DFT results

mBEEF predicts that Cu6SnSb (Fm-3m) has a ΔE_f of 0.0 eV/atom.

PET-OMat-S (machine-learned potential) predicts that rhombohedral PtCu3 (R-3m) has a ΔE_f of -0.1 eV/atom. Experiment gives PtCu3 (Pm-3m) a formation enthalpy of -43.2 kJ/mol.

SOGGA gives tetragonal InMnP (P4/nmm) a ΔE_f of -0.2 eV/atom.

MS-PBEl gives tetragonal V8Rh (I4/mmm) (remark: doubtful: it includes the strain energy of another functional's geometry) a ΔE_f of -0.2 eV/atom.